Formula & Symmetry & System & Theory & Remark & Result & observed \\
\hline
Zn₃Mg₃Se₄Te₂ & P3m1, trigonal & Bi dopant on a Te site (site 1 of 2), substitution level 1/6 & GAM & doubtful: the moment doesn't fit the electron count, so bands are partly filled on this k-mesh & calculated max. energy gap near EF 0.393 eV; calculated HOMO-LUMO energy gap ΔEHL 0.000 eV & - \\
Cu₂AgSbS₄ & I-42m, tetragonal & neutral Ag vacancy, 32-atom supercell & HSE06 hybrid DFT & doubtful: the result may have an error that comes from the set-up or the analysis & calculated max. energy gap near EF 0.889 eV & - \\
silver indium selenide (AgInSe₂) & R-3m, rhombohedral & - & HSE06 hybrid DFT & - & calculated max. energy gap near EF 0.348 eV; calculated HOMO-LUMO energy gap ΔEHL 0.348 eV & AgInSe2 (chalcopyrite, I-42d): band gap = 1.2 eV (direct) \\
ordered Ba₀.₇₅Ca₀.₂₅Te & Cmmm, orthorhombic & Sb dopant on a Te site (next to 5 Ba and 1 Ca), substitution level 1/16 & DD-r2SCANH & doubtful & calculated max. energy gap near EF 1.145 eV & - \\
AlCrZnS₄ & Imma, orthorhombic & neutral S vacancy (next to 1 Al, 2 Cr and 1 Zn), 28-atom supercell & HISS & - & calculated max. energy gap near EF 1.431 eV; calculated HOMO-LUMO energy gap ΔEHL 1.431 eV; total spin moment per cell 12 Bohr magnetons; maximum local spin moment 3.081 Bohr magnetons & - \\
Ga₃PAsSb & P-4m2, tetragonal & Bi dopant on an As site, substitution level 1/4 & r2SCAN+D3(BJ)-ATM & - & calculated max. energy gap near EF 0.533 eV; calculated HOMO-LUMO energy gap ΔEHL 0.533 eV & - \\
In3GaAl3N7 & R3m & C substituting for N (site 3 of 7), 1 in 21 & HSE06 hybrid DFT & doubtful & calculated max. energy gap near EF 1.524 eV; total spin moment per cell 0.000 Bohr magnetons; maximum local spin moment 0.105 Bohr magnetons & - \\
zinc-blende AlAs & F-43m & Sn substituting for Al, 1 in 27 & HSE06 hybrid DFT & doubtful: the k-mesh, or the interpolation on it, may be too coarse & calculated max. energy gap near EF 2.104 eV & undoped AlAs (F-43m): band gap = 2.16 eV \\
monoclinic fergusonite lutetium niobate & - & Sb dopant on a Nb site, substitution level 1/4 & HSE06 hybrid DFT & - & calculated max. energy gap near EF 4.945 eV; calculated HOMO-LUMO energy gap ΔEHL 4.945 eV & - \\
Zn₄Mg₂Se₃Te₃ & Cm, monoclinic & Bi dopant on a Te site (next to 4 Zn), substitution level 1/9 & MGGAC & - & calculated max. energy gap near EF 1.781 eV; calculated HOMO-LUMO energy gap ΔEHL 0.000 eV & - \\
eldfellite (FeNaS₂O₈) & - & neutral antisite Fe on the S sublattice, 36-atom supercell & HSE06 hybrid DFT & not the ground state & calculated max. energy gap near EF 2.921 eV; calculated HOMO-LUMO energy gap ΔEHL 2.921 eV; total spin moment per cell 17 Bohr magnetons; maximum local spin moment 4.197 Bohr magnetons & - \\
In2GaAl3P6 & P3m1 & neutral In vacancy (site 2 of 2), 36-atom cell & CAM-B3LYP & doubtful: the moment doesn't fit the electron count, so bands are partly filled on this k-mesh & calculated max. energy gap near EF 0.726 eV; calculated HOMO-LUMO energy gap ΔEHL 0.000 eV; total spin moment per cell 2 Bohr magnetons; maximum local spin moment 0.383 Bohr magnetons & - \\
BeNaP & P-6m2, hexagonal & Al dopant on a Be site, x_Al = 12.5% & DSH & doubtful: the cells may be in different spin or electronic states, so their differences needn't come from the stated change & calculated max. energy gap near EF 0.967 eV & - \\
ordered GeS₀.₅Te₀.₅ & Pmc2₁, orthorhombic & Ga dopant on a Ge site (next to 1 S), substitution level 1/16 & MS0 & - & calculated max. energy gap near EF 0.369 eV; calculated HOMO-LUMO energy gap ΔEHL 0.000 eV & - \\
rubidium magnesium chloride (RbMgCl₃) & P6₃/mmc, hexagonal & neutral Mg vacancy, 40-atom supercell & DD-r2SCANH & doubtful: the run may have ended in a false, metastable or unconverged electronic or spin state & calculated max. energy gap near EF 6.665 eV; calculated HOMO-LUMO energy gap ΔEHL 0.000 eV; maximum local spin moment 0.359 Bohr magnetons & - \\
CdZn3SeTe3 & R3m & - & HSE06 hybrid DFT & - & calculated max. energy gap near EF 1.803 eV; calculated HOMO-LUMO energy gap ΔEHL 1.803 eV & - \\